Compound, Space group, System, Functional, Remark, Result, observed
triclinic ordered Ga₀.₇Al₀.₃, No. 2, "Ga-site Sn (Sn_{Ga}) (site 4 of 4), 1 in 28", LDA, doubtful: it includes the strain energy of another functional's geometry, substitution energy E_sub 0.16 eV, -
TiNiCuAl, F-43m, "(110) surface, 8.3 Å film", PET-OMat-S (machine-learned potential), -, γ_surf 1.84 J m⁻², -
MnAl (manganese aluminum), -, "thin film exposing the (100) face, about 8 Å thick (on the ordered crystal's own axes), with Ga for the outermost Al", PBEsol, -, WF 4.71 eV, -
monoclinic La₂ScTiO₆, No. 14, "(010) facet, 5.7 Å film", r2SCAN, doubtful: the result may have an error that comes from the set-up or the analysis, largest atomic spin magnetic moment 0.454 μB, -
tetragonal Cs₂GeCl₅Br, No. 107, -, PBEsol, -, calculated Eg^dir 1.732 eV, -
orthorhombic NbW₂Mo, No. 71, -, r2SCAN, -, lattice parameter a 3.188 Å; b lattice parameter 4.500 Å; c 9.075 Å; mass density 14.20 g/cm3; average nearest-neighbor distance 2.750 Å; smallest interatomic separation 2.748 Å, -
tetragonal RuPdGa₂, No. 123, "(110) facet, 10.8 Å film", r2SCAN, -, γ_surf 1.42 J m⁻², -
orthorhombic Ti₃TaAl₈, No. 38, "Ti-site Ag (Ag_{Ti}) (site 1 of 3), 1 in 9", PBEsol, -, substitution energy E_sub 1.55 eV, -
orthorhombic Ba₂In, No. 62, "(100) facet, 7.8 Å film", PBEsol, -, calculated energy gap 0.00 eV, -
tetragonal scheelite bismuth vanadium tetraoxide, No. 88, "vanadium-site Re (Re_{V}), 1 in 4", r2SCAN, doubtful: it includes the strain energy of another functional's geometry, substitution energy E_sub 4.85 eV, -
orthorhombic Sc₃FeC₄, No. 71, "(010) facet, 6.5 Å film", r2SCAN, -, WF 4.12 eV, -
orthorhombic ordered Si₀.₅Sn₀.₅, No. 69, "(001) facet, 21.9 Å film, hydrogen-capped", HSE06, -, ionization potential (IP) 4.19 eV, -
zircon-type lutetium vanadate, No. 141, "O-site P (P_{O}), 12.5% P", LDA, doubtful, calculated widest band gap in the vicinity of the Fermi level 0.623 eV, undoped LuVO4 (I41/amd): band gap 3.76 eV (optical absorption)
Zn2GaPN4, I-4, "(100) surface, 8.9 Å film", HSE06, -, ionization potential (IP) 6.87 eV, -
cubic CuSn₂, No. 225, "(111) facet, 11.1 Å film", r2SCAN+SOC, doubtful: it includes the strain energy of another functional's geometry, γ_surf 0.47 J m⁻², -
tetragonal ordered Sc₀.₂In₀.₈N, No. 87, "(100) facet, 7.3 Å film", r2SCAN, "doubtful: the cells may differ in a second way, such as a distortion that only some of them made, so their differences needn't come from the stated change", γ_surf 1.06 J m⁻², -
orthorhombic Ca₃Sn₅, No. 63, -, HSE06, -, calculated energy gap 0.00 eV, -
K2TaSnO6, Fm-3m, "neutral K vacancy, 30-atom cell, from the pure elements", MACE-MPA-0 (machine-learned potential), -, formation enthalpy 4.64 eV, -
cubic TiCrMnAl, No. 216, -, r2SCAN+rVV10, doubtful, average DOS within approximately ±0.2 eV of the Fermi level 0.671 states/eV per atom; mean magnitude of the group velocity on the Fermi surface 2.715 10⁵ m/s; spin polarization near the Fermi level -87.10 %; largest atomic spin magnetic moment 2.536 μB, -
monoclinic ordered Sn₀.₂₅Ge₀.₅Si₀.₂₅O₂, No. 10, "neutral Si-site vacancy (V_{Si}), 48-atom cell", HSE06, -, calculated widest band gap in the vicinity of the Fermi level 1.883 eV; calculated gap between the highest occupied and lowest unoccupied levels 1.805 eV; total spin moment per cell 4 μB; largest atomic spin magnetic moment 0.718 μB, -
CdZn4S4Te, C2, -, LDA, -, calculated energy gap 0.42 eV, -
monoclinic Hf₂Ni₃Cu₄, No. 12, "(001) facet, 6.0 Å film", r2SCAN, -, average DOS within approximately ±0.2 eV of the Fermi level 0.774 states/eV per atom, -
HfTiV2Se8, -, "neutral Se vacancy (next to 2 Hf and 1 V) in a sheet, 36-atom cell, from the pure elements", HSE06, doubtful: it includes the strain energy of another functional's geometry, formation enthalpy 1.40 eV, -
monoclinic La₄SnSbSe₂, No. 10, "neutral Sb on the Se site (Sb_{Se}) (site 2 of 2), 32-atom cell", r2SCAN+D3(BJ)+SOC, -, average DOS within approximately ±0.4 eV of the Fermi level 0.298 states/eV per atom, -
cubic Rb₂AgCrCl₆, No. 225, -, r2SCAN, -, largest atomic spin magnetic moment 2.850 μB, -
VRh₂, -, "thin film exposing the (100) face, about 10 Å thick", AM05, -, average DOS within approximately ±0.2 eV of the Fermi level 1.042 states/eV per atom, -
Y₂IrSi₂, -, "thin film exposing the (100) face, about 13 Å thick (on the ordered crystal's own axes)", PBEsol, -, average DOS within approximately ±0.2 eV of the Fermi level 0.635 states/eV per atom, -
trigonal Ba₃HfSn₂O₉, No. 164, "Sn-site In (In_{Sn}), 1 in 6", PBEsol, doubtful, total spin moment per cell 0.983 μB, -
orthorhombic Y₂Ni₃, No. 64, -, r2SCAN+rVV10, -, atomic volume 17.1 Å3/atom, -
tetragonal Ti₄CrWGa₄, No. 83, -, TPSS, doubtful: it includes the strain energy of another functional's geometry, mixing energy relative to Ti₂CrGa₂ and Ti₂WGa₂ in the P4/mbm structure -21.90 meV per atom, -
trigonal RhPd, No. 156, "(112̄0) facet, 9.5 Å film", PBEsol, -, WF 4.91 eV, -
triclinic ordered Ba₂InTe₁.₅Se₂.₅, No. 1, -, PET-OMAD-S (machine-learned potential), -, atomic volume 32.9 Å3/atom, -